Calculated properties

According to PBEsol, rhombohedral bismuth (R-3m, rhombohedral) (P = 1 GPa) has a single-crystal elastic constant C44 of 16.11 GPa, a νH of 0.330, a longitudinal sound velocity vl (polycrystalline) of 2.574 km s⁻¹, a polycrystalline shear wave velocity of 1.297 km s⁻¹ and a θD^el of 134.1 K. Measurements on Bi (R-3m) at ambient pressure find a Poisson's ratio of 0.33 (polycrystal, 295 K), a longitudinal speed of sound of 2.18 km/s (polycrystal, 293 K), a transverse speed of sound of 1.1 km/s (293 K, isotropic solid) and a Debye temperature of 120 K (approximate value). Measurements on Bi (α-As type, R-3m) at ambient pressure find a C44 of 11.5 GPa.